Simulation summary

* Ta3Sn intermetallic (P4/mmm): TASK density of states within about 0.4 eV of the Fermi level 0.606 states/eV per atom
* In4P3Sb (P1), neutral In vacancy (site 1 of 4), 32-atom cell: B1WC (remark: doubtful: a hybrid seldom loses a moment, so this one has probably kept a false state from its start) calculated widest gap near the Fermi level 0.213 eV, calculated gap between filled and empty levels 0.000 eV, net spin moment of the cell 0.000 μB, largest spin moment on one atom 0.000 μB
* Pb12S10TeSe (C2/m): PET-OMAD-S (machine-learned potential) energy of formation -0.5 eV/atom
* Ta2CuCo3Al3 intermetallic (Amm2): MACE-MPA-0 (machine-learned potential) (remark: doubtful: the cell and its end members may not have kept one structure) energy of mixing from CuCoAl and TaCoAl in the P-62m structure -7.535 meV/atom
* TaFe2Pt intermetallic (I-4m2), (100)-oriented surface, 3.7 Å thick film: HSE06 hybrid DFT net moment 1.2 μB/atom
* SrTa2O6 (strontium metatantalate), (010)-oriented film, thickness: approx. 8 Å, indexing: ordered cell: sX-LDA ionization energy 7.8 eV
* Fe3S8 (iron sulfide) (R-3), neutral S monovacancy (VS) (4-fold site), supercell size: 33 atoms: PBEsol+DMFT largest lasting moment of a d shell in the paramagnet 0.686 μB, largest instantaneous moment of a d shell 1.718 μB
* ZrTaNbN (P4mm): DFT (PBEsol) volume 15 Å³/atom
* Sr2PtI (strontium platinum iodide) (P21/m): DFT (PBEsol) density of states within about 0.4 eV of the Fermi level 0.406 states/eV per atom
* Rh5Zn (P4/mmm), (101) surface, 10.5 Å film: r2SCAN meta-GGA work function 4.6 eV
* tetradymite-type Sb2SeTe2 (R-3m), substitutional As impurity at the Sb site (AsSb), with 12.5% arsenic: evGW0@r2SCAN calculated widest gap near the Fermi level 0.356 eV, calculated gap between filled and empty levels 0.356 eV; vs measured: undoped Sb2SeTe2 (R-3m): band gap 0.34 eV (296 K, optical transmission)
* AlZr3C2 MAX phase, substitutional Hf impurity at the Zr site (HfZr) (3-fold site), 1/24 substitution: r2SCAN meta-GGA lattice constant a 3.333 Å, lattice constant c 19.92 Å, mean distance from the doped site to its 3 nearest neighbours 2.231 Å, change in volume per atom -0.207 %